LiScAuAl in F-43m by PET-MAD-S 1.6 (machine-learned potential) -> shear modulus (Hill average) 47.68 GPa, Young's modulus (Hill average) 121.5 GPa, elastic constant C11 126.5 GPa, elastic constant C12 71.60 GPa, elastic constant C44 69.03 GPa, Poisson's ratio (Hill average) 0.275
cubic Cr$_2$Co in Fd$\bar{3}$m by DFT-r2SCAN (remark: without LO-TO splitting) -> highest zone-center phonon frequency 309 cm-1
trigonal InAl$_2$AsBi$_2$ in P3m1, with the lattice vectors of InAl$_2$AsSb$_2$ by DFT-HSE06 -> calculated band gap 0.00 eV
alpha-RbN$_3$ by PET-MAD-S 1.6 (machine-learned potential) -> volume 18.7 Å³/atom
TiMoSSe3 in P3m1, +0.8% biaxial strain in the (0001) plane by r2SCAN+D3(BJ) -> lattice constant a 3.378 Å, lattice constant c 12.60 Å, density 5.505 g/cm³, mean distance to the nearest neighbour 2.504 Å, shortest distance from Se to its first shell of neighbours 2.541 Å, longest distance from Se to its first shell of neighbours 2.569 Å
Sn3Si4C3 in R3m by DFT-PBEsol -> bulk modulus 90 GPa
MgV2S4O2 in Cm by DFT-PBEsol -> elastic Debye temperature 278.7 K
orthorhombic Cd$_3$PbSe$_4$ in Pmmm by LDA (VWN) -> density of states within about 0.2 eV of the Fermi level 0.138 states/eV per atom
K2HfRuO6 in Fm-3m by TM (remark: doubtful: the cells may be in different spin or electronic states, so their differences needn't come from the stated change) -> net magnetic moment 0.12 μB/atom
orthorhombic Cu$_2$CdHfSe$_2$Te$_2$ in Fmm2, (001) in-plane biaxial strain of -0.5% by DFT-r2SCAN -> longest distance from Hf to its first shell of neighbours 2.737 Å, strain normal to the (001) plane 0.661 %
ScAsSe3 in P21/m by DFT-PBEsol -> bulk modulus 38 GPa
tetragonal Mg$_2$Y$_6$Ga$_3$Si in I4mm by SevenNet-l3i5 (machine-learned potential) -> formation energy -0.47 eV/atom
trigonal Zr$_2$MoC$_2$N in P$\bar{3}$m1 by PET-OMAD-S (machine-learned potential) -> shear modulus (Hill average) 157.1 GPa, Young's modulus (Hill average) 391.5 GPa, elastic constant C11 446.8 GPa, elastic constant C12 154.3 GPa, elastic constant C13 168.9 GPa, elastic constant C33 434.2 GPa
rhombohedral AcOH in R$\bar{3}$m by DFT-PBEsol -> lowest optical phonon at the zone centre (negative if imaginary) 75.88 cm⁻¹, mean electronic relative permittivity 4.498, long-wavelength refractive index (mean over directions) 2.121, birefringence (extraordinary less ordinary index) -0.003
orthorhombic Ag$_2$CdVS$_2$Te$_2$ in Fmm2 by DFT-PBEsol -> formation energy -0.26 eV/atom
tetragonal Ba$_2$MgF$_6$ in I4/mmm by rSCAN (remark: doubtful: it includes the strain energy of another functional's geometry) -> formation energy -4.11 eV/atom
TiSn2Se6 in C2/m, -2.4% uniaxial strain along [010] by rVV10 -> density of states within about 0.2 eV of the Fermi level 0.377 states/eV per atom, energy relative to the unstrained cell 2.897 meV/atom, uniaxial stress, positive in tension -1.306 GPa
pucherite (BiVO$_4$) by DFT-PBEsol -> static dielectric constant 45.4; vs measured: BiVO4 (C2/c): static permittivity 68 (polycrystal, microwave measurement at 5 GHz)
VIr2Zn in P4/mmm, -1% biaxial strain in the (001) plane by DFT-PBEsol (remark: without LO-TO splitting) -> highest zone-center phonon frequency 290 cm-1
Cd5S3Se2 in Immm by DFT (LDA) -> calculated band gap 0.00 eV
RbK₂Nb₃O₉ in P3m1 by mBJ (remark: doubtful) -> hole mass (harmonic mean over directions) 2.132 m_e
tellurantimony (Sb$_2$Te$_3$), -0.8% strain applied along the [1$\bar{1}$00] axis by DFT (LDA) (remark: without LO-TO splitting) -> highest zone-center phonon frequency 168 cm-1; vs measured: unstrained Sb2Te3 (rhombohedral, R-3m): highest zone-centre phonon 165 cm⁻¹ (Raman spectroscopy)
orthorhombic Ta$_2$NbSi in Ama2, (010) in-plane biaxial strain of -0.5% by r2SCAN+rVV10 -> volume 16.4 Å³/atom
tetragonal IrRh$_2$ in I4/mmm by TM -> volume 13.8 Å³/atom
tetragonal Sr$_2$PdAgN in P4/mmm by DFT-PBEsol -> phonon-limited resistivity at 300 K 22.0 μΩ cm
tetragonal Rh$_2$Co$_4$AlGa$_5$ in I4/mmm by SevenNet-l3i5 (machine-learned potential) -> lowest optical phonon at the zone centre (negative if imaginary) 85.77 cm⁻¹
monoclinic Ge$_2$STe in Cm by DFT-HSE06 -> volume 24.5 Å³/atom
trigonal Nb$_4$S$_3$Se$_5$ in P3m1, -1.2% strain applied along the [1$\bar{1}$00] axis by rVV10 -> volume 21.9 Å³/atom
CsLiSe in P4/nmm by PET-OMAD-S (machine-learned potential) -> elastic constant C44 13.54 GPa, Poisson's ratio (Hill average) 0.224, longitudinal speed of sound in a polycrystal 2.991 km/s, transverse speed of sound in a polycrystal 1.783 km/s, elastic Debye temperature 193.7 K
Cu2Te in C2/m by r2SCAN+D3(BJ) -> lowest optical phonon at the zone centre (negative if imaginary) 63.36 cm⁻¹
orthorhombic SnSi$_3$ in Imm2, -1.6% strain applied along the [001] axis by DFT-HSE06 -> longest distance from Si to its first shell of neighbours 2.543 Å, mean transverse strain 0.327 %
monoclinic Ag$_2$ZnSiO$_4$ in Pc, (001) in-plane biaxial strain of -3% by revPBE0 -> calculated band gap 2.97 eV